DFT results

## Fe4S3 (Pmma)
r²SCAN+rVV10 results
volume: 16.9 Å3/atom

## Ti2Fe3Si (P63/mmc), double counting: fixed, bands: pbesol, kelvin: 600
PBEsol+DMFT at 600 K with a fixed double counting, paramagnetic results
DMFT bandgap Eg in the PM phase: 0.0 eV
ratio of the DMFT effective mass to the band mass: 2.00
DMFT electronic specific heat coefficient per formula unit: 65.9 mJ/(mol K²)
max. long-lived local moment mz (DMFT, PM phase): 0.75 μ_B
largest single-axis instantaneous local moment from dynamical mean-field theory: 1.87 μ_B

## B2O3 (Cmcm)
r²SCAN+rVV10 results
volume: 9.5 Å3/atom
experimental value: B2O3 (P3121): volume 9.05 Å³/atom (diffraction)

## MoTcO5 (C2/c)
r²SCAN results
maximum local magnetic moment: 1.20 μ_B
magnetic polarization J: 0.00 T
energetic preference for ferromagnetism over the lowest-lying alternative ordering: -160 meV per magnetic atom

## tellurobismuthite (Bi2Te3)
rev-vdW-DF2 results
calculated band gap: 0.28 eV
experimental value: band gap 0.13 eV (rhombohedral tetradymite, earlier experiments)

## Li25CaBi9 (P63/mcm)
r²SCAN+rVV10 results
formation enthalpy: -0.63 eV per atom

## CrAl15C12 (R3m)
GGA-PBEsol results
remark: the magnetic order is undecided
maximum local magnetic moment: 1.82 μ_B
magnetic polarization J: 0.10 T
abs((N_↑ − N_↓)/(N_↑ + N_↓)) at EF: 55 %
energetic preference for ferromagnetism over the lowest-lying alternative ordering: 2 meV per magnetic atom

## InWO3 (Pn-3)
r²SCAN results
magnetic moment: 0.00 μ_B/atom

## Y3GeO7 (C2221)
r²SCAN results
spin-spiral stabilization energy relative to the most stable collinear configuration: 0.0 meV per magnetic atom
canting angle from collinear alignment of the spin spiral's closest spins that rotate relative to each other: 0.00 °
turn angle per unit length of the magnetic spiral: 0 ° per nm

## Y4InN5 (R-3m)
r²SCAN results
calculated band gap: 1.11 eV

## nickeline (NiAs), without spin polarization
r²SCAN+rVV10 results
volume: 13.9 Å3/atom
experimental value: NiAs (P63/mmc): volume 14.07 Å³/atom (diffraction)

## Nd4CuMn3P3O4Te (P4/nmm)
HSE results
remark: 4f levels left out
calculated band gap: 1.09 eV